Simulation summary

SrHfPt2Ga2 in No. 44, at p = 0.5 GPa | r2SCAN | DOS near EF (about ±0.2 eV): 0.553 states/eV per atom
In3GaN4 in Cm | vdW-DF-cx | calculated bandgap: 0.0 eV
Ni2InSb in No. 31, uniaxially strained by +1.5% along [010], zero transverse strain | PBE | mean NN distance: 2.586 Å | shortest Ni–neighbor distance in the first coordination shell: 2.520 Å | maximum first-shell bond length around nickel: 2.980 Å
InB7N8 in No. 35, at p = 8 GPa | optB86b-vdW (remark: doubtful) | hole effective mass mh* harmonically averaged over directions: 0.712 m₀
KCaZrTaO6 in No. 216 | PBEsol (remark: without LO-TO splitting) | ω_max(Γ): 905 cm-1
TiSi2O6 in No. 21, -2% (001) biaxial strain | PBE | maximum first-shell bond length around silicon: 1.630 Å | strain perpendicular to the (001) plane: 2.450 %
In5Cl9 in No. 167, at p = 3 GPa | HSE06@PBE | calculated bandgap: 3.2 eV
NaSb3O9 in No. 191, -1% (0001) biaxial strain | PBE | strain perpendicular to the (0001) plane: 0.138 %
body-centered cubic As | PBE+D3(BJ) | volume: 18 Å^3/atom; vs experimental value: As (R-3m): volume 21.30 Å³/atom (4 K, diffraction)
T1-phase NaNbO3 in No. 63, -3% (001) biaxial strain | PBEsol | electron band mass: 0.43 m₀
beta-GaAlO3 | MACE-MPA-0+D3(BJ) (machine-learned potential) (remark: without LO-TO splitting) | ω_max(Γ): 778 cm-1
PbCdTe2 in No. 166, (0001)-plane biaxial strain: +1%, cell clamped out of plane | PBE | strain energy: 1.635 meV per atom | average in-plane normal stress (+ tensile, − compressive): 0.920 GPa